DFT results

compound	symmetry	case	theory	remark	result	expt.
LiNbO3-type MgTiO3	R3c, #161	-	MACE-MPA-0 (machine-learned potential)	-	formation energy -3.1 eV per atom	MgTiO3 (R-3): formation enthalpy -1570 kJ/mol (298 K, Kubaschewski's thermochemical tables)
cubic pyrochlore Ca2Ta2O7	-	-1.5% uniaxial strain along [111]	HSE06	-	atomic volume 13 Å³/atom	unstrained Ca2Ta2O7 (Fd-3m): volume 12.67 Å³/atom (diffraction)
Ti4As4Te3Se	C2, #5	-	PBEsol	doubtful: it relaxed to a cell whose proportions differ from the given one's by over 8%	calculated band gap E_g 0.0 eV	-
Ni7Al	I4/mmm	+1.5% biaxial strain in the (100) plane, other dimensions held	r2SCAN	-	near-Fermi-level density of states (DOS, window half-width ≈ 0.2 eV) 0.950 states/eV per atom; spin polarisation in the vicinity of the Fermi level -58.76 %; highest spin magnetic moment among all atomic sites 0.778 μ_B; strain energy 6.352 meV atom⁻¹; ⟨σ_∥⟩ (tension positive) 6.178 GPa	-